ScInGa2S6 in R3 was studied in WC, where its theoretical minimum direct band gap equals 1.288 eV.
As4S4TeSe in Imm2 (-3% uniaxial strain along [100]) was studied in r²SCAN+D3(BJ), where its theoretical minimum direct band gap equals 1.676 eV.
zirconium titanate in Pmn21 was studied in HSE06+D3(BJ), where its theoretical minimum direct band gap equals 5.065 eV. In the lab, ZrTiO4 (alloy, Pbcn) shows a band gap of 3.65 eV (diffuse reflectance at room temperature).
GaAlN2 in P4/mmm (uniaxial [001] strain of -1%) was studied in GW (G₀W₀@PBE), where its theoretical minimum direct band gap equals 2.848 eV.
RbLaAl2As2 in Pm was studied in MS2, where its theoretical minimum direct band gap equals 0.402 eV.
GeSiO4 in P-421m was studied in HSE06@PBE, where its theoretical minimum direct band gap equals 4.555 eV.
Within HSE06@PBE, Ca2HfSnO6 in Fm-3m (at p = 4.5 GPa) is found to have a theoretical minimum direct band gap of 5.625 eV.
Within r²SCAN+rVV10, BaGeF2I2 in R-3m (lattice parameters set to PbGeF2I2 values) is found to have a theoretical minimum direct band gap of 1.415 eV.
Within rev-vdW-DF2, MoO3 in Cmcm (-1.2% uniaxial strain along [001]) (remark: doubtful: the gap is so narrow that the bands may be crossed or inverted) is found to have a theoretical minimum direct band gap of 0.898 eV. When MoO3 (orthorhombic alpha-MoO3, Pnma) is measured, the smallest direct gap is 3.2 eV (nanostructure, diffuse reflectance spectroscopy).
SnWO5 in Pmn21 was studied in r2SCAN, where its theoretical minimum direct band gap equals 1.509 eV.
HfZr3O8 in P-4m2 was studied in PBE, where its theoretical minimum direct band gap equals 4.159 eV.
lithium hexafluoroarsenate in R-3 was studied in PBE0@PBE, where its theoretical minimum direct band gap equals 9.162 eV.
Within mBJ+SOC, zinc-blende aluminum antimonide is found to have a theoretical minimum direct band gap of 2.032 eV. In the lab, it shows a smallest direct gap of 2.15 eV.
Ge3Si3N8 in Cc was studied in mBJ, where its theoretical minimum direct band gap equals 4.400 eV.
W2SSe3 in C2/m was studied in HSE06@PBE, where its theoretical minimum direct band gap equals 1.799 eV.
Zr3TiSe8 in Amm2 was studied in LDA, where its theoretical minimum direct band gap equals 0.623 eV.
Within RPBE, TiGeO4 in Cmmm (lattice parameters set to SnGeO4 values) is found to have a theoretical minimum direct band gap of 0.836 eV.
Ba2YCu5S6 in C2/m was studied in PBE, where its theoretical minimum direct band gap equals 1.102 eV.
Within GW (G₀W₀@PBE), AlTaO4 in P-4m2 (at 8 GPa) is found to have a theoretical minimum direct band gap of 4.720 eV.
Within revPBE, TiSiC2 in P63mc (lattice parameters set to TaSiC2 values) is found to have a theoretical minimum direct band gap of 0.710 eV.
Ge2CO6 in C2 ([010], [100] shear strain component = +3%) was studied in HSE06@PBE, where its theoretical minimum direct band gap equals 5.797 eV.
Within PBE, a two-dimensional (2D) nanosheet of hafnium disulfide is found to have a theoretical minimum direct band gap of 2.107 eV.
BeHgZn2Te4 in C2 was studied in HSE06@PBE, where its theoretical minimum direct band gap equals 1.816 eV.
Within PW91, HZO in P-4m2 (+4.5% equibiaxial strain in (001)) is found to have a theoretical minimum direct band gap of 3.456 eV.
Within HSE06@PBE, La3YO6 in P3m1 (uniaxial [1-100] strain of -1%) is found to have a theoretical minimum direct band gap of 5.944 eV.
PdSe2O5 in C2/c (-1% equibiaxial strain in (010)) was studied in HSE06@PBE, where its theoretical minimum direct band gap equals 2.494 eV.
NaIF2 in R-3m was studied in PBEsol+D3(BJ), where its theoretical minimum direct band gap equals 2.609 eV.
Ba3B2As4 in P212121 (at p = 4 GPa) was studied in HSE06@PBE, where its theoretical minimum direct band gap equals 1.544 eV.
Within rev-vdW-DF2, Ge2BiSbSe5 in R3m (remark: doubtful: the gap is so narrow that the bands may be crossed or inverted) is found to have a theoretical minimum direct band gap of 0.217 eV.
SnSi4C5 in P3m1 (+1.5% biaxial strain in the (0001) plane) was studied in r2SCAN, where its theoretical minimum direct band gap equals 2.855 eV.
CsKBr2 in P-3m1 (+1.5% equibiaxial strain in (0001)) was studied in GW (G₀W₀@PBE), where its theoretical minimum direct band gap equals 6.663 eV.
copper(I) selenide in Pn-3m was studied in HSE06, where its theoretical minimum direct band gap equals 2.479 eV. In experiments on Cu2Se (fluorite, Fm-3m), the band gap is 1.2 eV (300 K, direct, uncertain).